Calculated properties

We ran HSE06 on CaCo<sub>3</sub>SiGe<sub>3</sub>O<sub>12</sub> (R-3, No. 148) and found that its calculated band gap is 3.8 eV.

When CaAl<sub>2</sub>Te<sub>4</sub> (I422, No. 97) is calculated with HSE06, the calculated smallest direct gap is 2.180 eV.

We ran PBEsol on Pt7In3 (C2/m) (at 5 GPa) and found that its volume is 16 Å³/atom.

When Ag3Cu4 (I4/mmm) is calculated with PET-OMat-S (machine-learned potential) (remark: without LO-TO splitting), the highest zone-center phonon frequency is 220 cm-1.

We ran r2SCAN on Mn<sub>2</sub>Zr<sub>2</sub>CGe<sub>2</sub> (I4/mmm, No. 139) (remark: doubtful) and found that its orbital moment of the most magnetic element is 0.001 μB.

When Cs2KMoBr6 (Fm-3m) is calculated with HSE06, the longitudinal speed of sound in a polycrystal is 2.461 km/s, the transverse speed of sound in a polycrystal is 1.272 km/s and the elastic Debye temperature is 126.1 K.

When GaAl2As3 (P3m1) (+2.4% biaxial strain in the (0001) plane) is calculated with PBEsol, the volume is 24 Å³/atom.

When Sc5NiAg4 (P4/mmm) is calculated with WC, the density of states within about 0.2 eV of the Fermi level is 0.862 states/eV per atom.

When Ti2Si (Cmcm) is calculated with r2SCAN, the volume is 15 Å³/atom.

We ran r2SCAN on CoAu<sub>5</sub>In<sub>2</sub>Bi<sub>2</sub> (P3m1, No. 156) (at a pressure of 0.5 GPa) and found that its change in volume is -0.593 %.

We ran r2SCAN+rVV10 on TiNi<sub>5</sub> (Cmmm, No. 65) (under biaxial strain of -0.75% in the (001) plane) and found that its volume is 11 Å³/atom.

We ran r2SCAN+SOC on TiVRh (P2/c, No. 13) (+3% equibiaxial strain in (001), other strain components zero) and found that its density of states within about 0.4 eV of the Fermi level is 1.028 states/eV per atom.

We ran PET-OMat-S (machine-learned potential) on CsGdCdSe<sub>3</sub> (Cmcm, No. 63) and found that its volume is 33 Å³/atom. Experiment gives CsGdCdSe3 (Cmcm) a volume of 31.48 Å³/atom (153 K, diffraction).

We ran r2SCAN on Sc<sub>2</sub>Pd<sub>3</sub>Au<sub>4</sub> (C2/m, No. 12) and found that its density is 13.09 g/cm³, its mean distance to the nearest neighbour is 2.820 Å, its lattice constant a is 9.269 Å, its lattice constant b is 4.078 Å, its lattice constant c is 8.568 Å and its β of the conventional cell is 110.3 °.

We ran r2SCAN on PdNi3Sn3 (Cm) and found that its density of states within about 0.2 eV of the Fermi level is 0.525 states/eV per atom.

When ordered In<sub>0.6</sub>Ga<sub>0.4</sub>Sb (I-4m2, No. 119) (strained +4.5% in shear between [110] and [001]) is calculated with r2SCAN, the energy relative to the unstrained cell is 6.756 meV/atom and the shear stress is 1.478 GPa.

When Hf<sub>4</sub>GaGeSi<sub>2</sub> (P-6m2, No. 187) is calculated with OFR2, the formation energy is -0.5 eV/atom.

We ran r2SCAN on SrMnNiAs<sub>2</sub> (I-4m2, No. 119) and found that its transverse speed of sound in a polycrystal is 2.161 km/s and its elastic Debye temperature is 265.7 K.

We ran r2SCAN+rVV10 on 1T-chromium ditelluride (P-3m1, No. 164) and found that its density is 6.518 g/cm³, its mean distance to the nearest neighbour is 2.700 Å, its lattice constant a is 3.834 Å, its lattice constant c is 6.148 Å and its mean distance from the Cr site to its 6 nearest neighbours is 2.700 Å. Experiment gives it a = 3.788, c = 6.103 Å (powder X-ray diffraction).

We ran MACE-MPA-0 (machine-learned potential) on Cd<sub>2</sub>Hg<sub>2</sub>SeTe<sub>3</sub> (P3m1, No. 156) and found that its lowest optical phonon at the zone centre (negative if imaginary) is 20.67 cm⁻¹.

When NaLiAuF6 (P-31c) is calculated with SevenNet-l3i5 (machine-learned potential), the shear modulus (Hill average) is 13.67 GPa, the Young's modulus (Hill average) is 35.95 GPa, the elastic constant C11 is 58.79 GPa, the elastic constant C12 is 28.50 GPa, the elastic constant C13 is 24.02 GPa and the elastic constant C33 is 34.29 GPa.

We ran HSEsol on Pb<sub>3</sub>NiO<sub>4</sub> (R-3c, No. 167) and found that its calculated band gap is 2.2 eV.

We ran OFR2 on carbon disulphide (CS<sub>2</sub>) (Pa-3, No. 205) (at a pressure of 2 GPa) (remark: doubtful: it includes the strain energy of another functional's geometry) and found that its enthalpy relative to the P42/mnm structure is -12.62 meV/atom.

When V<sub>4</sub>ZrS<sub>10</sub> (P-3m1, No. 164) (under biaxial strain of -2% in the (0001) plane) is calculated with rev-vdW-DF2, the net magnetic moment is 0.1 μB/atom.

We ran PBEsol+DMFT on LaRhP (I41md) and found that its largest lasting moment of a d shell in the paramagnet is 0.064 μB, its largest instantaneous moment of a d shell is 1.177 μB and its mass enhancement of the quasiparticles is 1.057.

We ran MACE-MPA-0 (machine-learned potential) on Hf<sub>2</sub>Zr<sub>4</sub>FeSn<sub>2</sub> (Amm2, No. 38) (remark: doubtful: it relaxed to a cell whose proportions differ from the given one's by over 8%) and found that its shear modulus (Hill average) is 45.82 GPa, its Young's modulus (Hill average) is 120.2 GPa, its Poisson's ratio (Hill average) is 0.311, its longitudinal speed of sound in a polycrystal is 4.332 km/s, its transverse speed of sound in a polycrystal is 2.268 km/s and its elastic Debye temperature is 273.6 K.

We ran SCAN+rVV10 on In<sub>2</sub>TiCl<sub>6</sub> (P-3m1, No. 164) and found that its volume is 25 Å³/atom.

When Ca3CoC4 (C2/m) is calculated with optB86b-vdW, the calculated band gap is 0.0 eV.

When Cs<sub>3</sub>SbO<sub>4</sub> (Imm2, No. 44) is calculated with r2SCAN, the mean electron effective mass is 0.44 m_e.

We ran r2SCAN+SOC on MoCo<sub>3</sub> (P-6m2, No. 187) and found that its net magnetic moment is 1.2 μB/atom.

We ran PBEsol on K2ScH5 (P4/mmm) and found that its hole mass (harmonic mean over directions) is 2.572 m_e, its shear modulus (Hill average) is 9.25 GPa, its Young's modulus (Hill average) is 23.15 GPa, its elastic constant C11 is 29.88 GPa and its elastic constant C12 is 2.37 GPa.

We ran PBEsol on cubic K2SnCl6 (Fm-3m) and found that its volume is 27 Å³/atom. Experiment gives it a volume of 27.45 Å³/atom (diffraction).